Computed values

Compound & Symmetry & Case & experimental value & Functional & Remark & Result \\
\hline
K6MgO4 & P63mc & - & - & DFT-HSE06 & - & calculated band gap 3.2 eV \\
hexagonal potassium cobalt oxide (KCoO$_{2}$) & P6$_{3}$/mmc, hexagonal & - & KCoO2 (P4/nmm): volume = 14.36 Å³/atom (diffraction) & r2SCAN+U & - & volume 11 Å³ per atom \\
orthorhombic Y$_{4}$GeTe$_{3}$ & Cmmm, orthorhombic & - & - & r2SCAN+rVV10 & - & density 5.95 g/cm³; energy above competing phases 3 meV/atom; cohesive energy 5.15 eV/atom; states at Fermi level 0.37 per eV per atom \\
tetragonal niobium arsenide (Nb$_{3}$As) & P4$_{2}$/n, tetragonal & (110) slab & - & DFT-r2SCAN & - & surface energy 1.7 J/m² \\
CoTi2O5 & Cmcm & compare: mixture & - & DFT-PBEsol & - & volume in PBEsol 11.16 Å³ per atom; formation energy in PBEsol -2.502 eV per atom; largest moment on an atom in PBEsol 2.30 μB \\
rhombohedral indium gallium oxide (In$_{3}$GaO$_{6}$) & R3, rhombohedral & temperature: 900, bands: hse06, carriers: electrons, doping: 19 & - & r2SCAN's bands fitted to HSE06's (with spin-orbit coupling) & - & band gap of the bands used, in HSE06 with spin-orbit coupling 3.01 eV \\
hexagonal Ta-Ga compound Ta$_{6}$Ga$_{5}$ & P6$_{3}$/mmc, hexagonal & (10$\bar{1}$0) slab & - & DFT-r2SCAN & - & surface energy 2.3 J/m² \\
Ca2ScO3 & Immm & - & - & DFT-r2SCAN & - & volume 13 Å³ per atom \\
tetragonal GaGe$_{2}$As & I$\bar{4}$2d, tetragonal & - & - & r2SCAN+rVV10 & - & bulk modulus 68 GPa \\
tetragonal Zn$_{2}$SiSe$_{4}$ & I$\bar{4}$, tetragonal & - & - & DFT-HSE06 & - & calculated least direct gap 2.82 eV \\
orthorhombic cesium yttrium zinc telluride (CsYZnTe$_{3}$) & Cmcm, orthorhombic & - & - & DFT-HSE06 & - & calculated least direct gap 2.19 eV \\
rhombohedral lutetium magnesium chromium sulfide (Lu$_{3}$Mg$_{2}$CrS$_{8}$) & R$\bar{3}$m, rhombohedral & - & - & DFT-r2SCAN & - & free path beyond which half of the heat is carried at 300 K by the Boltzmann equation in r2SCAN 163.0 nm; share of the heat-carrying phonons' scattering that is by four-phonon collisions at 300 K by the Boltzmann equation in r2SCAN 6.3 %; rise in the lattice thermal conductivity in r2SCAN at 300 K with one isotope of each element 0.45 % \\
cubic LuBa$_{2}$SbO$_{6}$ & Fm$\bar{3}$m, cubic & - & - & r2SCANh & - & volume 15 Å³ per atom \\
ZrTiC & Imma & (110) surface & - & DFT-r2SCAN & - & surface energy 1.9 J/m² \\
orthorhombic magnesium bismuth nitride (Mg$_{2}$BiN) & Pnma, orthorhombic & - & - & DFT-HSE06 & - & volume 20 Å³ per atom \\
trigonal scandium vanadium oxide (Sc$_{4}$V$_{2}$O$_{9}$) & P$\bar{3}$c1, trigonal & - & - & DFT-r2SCAN & the magnetic order is undecided & net magnetic moment 0.3 μB per atom \\